Simulation summary

ScTaSbP in P-6m2, hexagonal, P-6m2 order with 35% unlike pairs / RPBE / calculated band gap 0.0 eV
MoFeNi2P2 in Amm2, orthorhombic, +2% biaxial strain in the (001) plane / GGA-PBEsol / unit-cell parameter a 7.383 Å / b-axis length 10.11 Å / c-axis lattice parameter 5.612 Å / density 7.878 g/cm³ / mean nearest-neighbour distance 2.241 Å / min. Fe–1NN distance 2.244 Å
Cd3ZnS4 in Pm, monoclinic, +0.5% biaxial strain in the (001) plane / GGA-PBEsol / longest Cd–X distance (X = first-shell neighbor) 2.551 Å / lattice strain perpendicular to the (001) planes -0.424 %
NaSrP in P-62m, hexagonal, -1% biaxial strain in the (0001) plane / GGA-PBE / strain energy Es 1.524 meV atom⁻¹ / average in-plane stress (σxx + σyy)/2 (tensile > 0) -0.845 GPa
IrCo2Pt in I-4m2, tetragonal, -1% biaxial strain in the (100) plane / GGA-PBEsol / magnetic moment 0.7 μB per atom
SnSi5C4Ge2 in P3m1, trigonal, +1.5% biaxial strain in the (10-10) plane, other dimensions held / rev-vdW-DF2 / density of states within about 0.4 eV of the Fermi energy 0.172 states/eV per atom
Al2AsSb in P3m1, trigonal / PET-MAD-S 1.6 (machine-learned potential) / elastic modulus C44 26.77 GPa
WMo in Imma / r²SCAN / density of states within about 0.2 eV of the Fermi energy 0.480 states/eV per atom / avg. Fermi velocity vF 7.661 10⁵ m/s
SnAsBr in P3m1, trigonal / HSE / calculated band gap 0.8 eV
AgAlS2 in P3m1 / PBE0 / calculated band gap 3.4 eV; vs lab value: AgAlS2 (I-42d): band gap 3.13 eV (single crystal, room-temperature gap)
InGaS3 in R3c, rhombohedral / HSE06@PBE (remark: doubtful: the step to a band edge, which was taken from another method's bands, may not hold here) / calculated min. direct gap 1.099 eV; vs lab value: InGaS3 (P61): band gap 2.73 eV (imaging spectroscopic ellipsometry)
Pb2TiSnO6 in P4/mmm, tetragonal / mBJ (remark: doubtful) / effective mass of electrons 0.96 m_0